PtNi2CuTi4 (P4mm, tetragonal) was studied in HSE06, where its formation energy equals -0.36 eV/atom.
Within MS1, TaNb2MoS8 (Pmm2, orthorhombic) (pressure: 1 GPa) is found to have a DOS within ~0.4 eV of EF of 0.537 states/eV per atom.
V8Ga4BC3 (R3m, rhombohedral) (-0.8% equibiaxial strain in (0001)) was studied in r2SCAN, where its out-of-plane strain ε⊥ for the (0001) orientation equals 0.534 %.
C18H10Cl2As2 (P2_1/c, monoclinic) was studied in LDA (remark: doubtful: it includes the strain energy of another functional's geometry), where its formation energy equals 0.16 eV/atom.
NbSiC2 (R3m, rhombohedral) was studied in rev-vdW-DF2, where its softest optical mode frequency at q = 0 (negative if unstable) equals -65.04 cm⁻¹.
Within r2SCAN, Ti3Rh2Cu (P-3m1, trigonal) is found to have a DOS within ~0.2 eV of EF of 0.966 states/eV per atom.
Within optB88-vdW, MgPd2Ag (P4/mmm) is found to have a formation energy of -0.47 eV/atom.
Within PBEsol, Nb15Sn (Pm-3m) is found to have a calculated band gap of 0.00 eV.
Within r2SCAN, MgSb2O6 (P-31m) is found to have a stiffness matrix element C33 of 154.3 GPa, a stiffness matrix element C44 of 58.20 GPa, a νH of 0.270, a polycrystalline P-wave velocity of 6.279 km s⁻¹, a transverse acoustic velocity vT in polycrystalline form of 3.525 km s⁻¹ and a Debye temperature from elastic constants of 515.4 K.
Within r2SCAN, Ba3SiI2 (Immm) is found to have a volumetric mass density of 4.360 g/cm^3, an average nearest-neighbour interatomic distance of 3.376 Å, a lattice parameter a of 4.926 Å, a unit cell dimension b of 6.919 Å, a c-axis length of 15.51 Å and a mean I-site bond distance (CN = 6) of 3.662 Å.
Within r2SCAN, NbPd2 (Immm) (+3% uniaxial strain along [100], other dimensions held) is found to have an average nearest-neighbour interatomic distance of 2.800 Å, a minimum first-shell coordination distance d_min of Pd of 2.796 Å and a longest Pd–X distance (X = first-shell neighbor) of 2.916 Å.
Ba2SrTi3O9 (Cm, monoclinic) was studied in rigid-ion Morse (force field) (remark: doubtful), where its volume per atom equals 12.6 Å^3/atom.
Pb2STe (Cmmm, orthorhombic) was studied in r2SCAN, where its formation energy equals -0.56 eV/atom.
Within r2SCAN, Pd2Fe2Co3 (R3m, rhombohedral) is found to have a formation energy of 0.01 eV/atom.
F (C2/m) was studied in PET-MAD-S 1.6+D3(BJ) (machine-learned potential), where its volume per atom equals 14.7 Å^3/atom.
Within LDA, Mg2YAsO6 (R3, rhombohedral) (remark: doubtful) is found to have a harmonic mean of the directional hole effective masses of 3.624 m_e.
CsCoCl3 (P6_3/mmc, hexagonal) (+2.25% equibiaxial strain in (0001)) was studied in HSE03, where its highest spin moment of any atom equals 2.664 μ_B. In experiments on unstrained CsCoCl3 (P63/mmc), the ordered moment is 3.11 μB (single crystal, for Co, neutron diffraction).
Within LDA (VWN), VCuGa2 (P4/mmm) is found to have a DOS within ~0.2 eV of EF of 0.365 states/eV per atom and a Fermi velocity averaged over the Fermi surface of 4.042 10⁵ m/s.
Within HSE06, MgHg3Se2Te2 (Cmm2, orthorhombic) (in the unit cell of MgCd3Se2Te2) is found to have a calculated band gap of 0.71 eV.
HgPb2SnS4 (C2/m, monoclinic) was studied in r2SCAN, where its softest optical mode frequency at q = 0 (negative if unstable) equals -63.44 cm⁻¹.
Within r2SCAN, La4SnPbO10 (P2/m) (+4.5% uniaxial strain along [010], other dimensions held) is found to have an electron band mass of 0.44 m_e.
Within EAM (force field), Ni2Cu4Al (R3m, rhombohedral) is found to have a softest optical mode frequency at q = 0 (negative if unstable) of 38.12 cm⁻¹.
Within LDA, Mn2GeBr6 (P-31c, trigonal) is found to have a magnetic moment of 1.11 μB/atom.
Within r2SCAN, Hf2Sn (I4/mmm) (+1.5% biaxial strain in the (001) plane) (remark: doubtful: the average over energy may be far from the value at the Fermi level itself, and can even change the other way) is found to have a DOS within ~0.2 eV of EF of 0.458 states/eV per atom.
Cs2TlI3 (Immm, orthorhombic) was studied in PET-OMAD-S (machine-learned potential), where its isotropic shear modulus μ (Hill approximation) equals 4.46 GPa, its E_Hill equals 11.79 GPa, its νH equals 0.321, its polycrystalline P-wave velocity equals 1.897 km s⁻¹, its transverse acoustic velocity vT in polycrystalline form equals 0.974 km s⁻¹ and its Debye temperature from elastic constants equals 88.11 K.
ZrTeSe4 (C2/m, monoclinic) was studied in HSE06+D3, where its electron band mass equals 0.17 m_e.
Na2Cd2AsP (P-4m2, tetragonal) was studied in PET-OMAD-S (machine-learned potential), where its volume per atom equals 22.2 Å^3/atom.
Within HSE06, MgVO3 (Cmcm, orthorhombic) (+1.6% equibiaxial strain in (100)) is found to have a lattice parameter a of 5.221 Å, a unit cell dimension b of 10.25 Å, a c-axis length of 5.304 Å, a volumetric mass density of 2.885 g/cm^3, an average nearest-neighbour interatomic distance of 1.834 Å and a minimum first-shell coordination distance d_min of O of 1.645 Å.
Cu4ZnCdO8 (F-43m, cubic) was studied in rSCAN, where its highest spin moment of any atom equals 0.937 μ_B.
Within HSE03, AgIn4AlSe8 (P-42m, tetragonal) is found to have a calculated band gap of 1.15 eV.
Mo6IrRh (Pm-3, cubic) was studied in AM05, where its volume per atom equals 14.9 Å^3/atom.
Mg2VO3 (Immm) (+1% uniaxial strain along [010]) was studied in HSE06, where its volume per atom equals 9.6 Å^3/atom.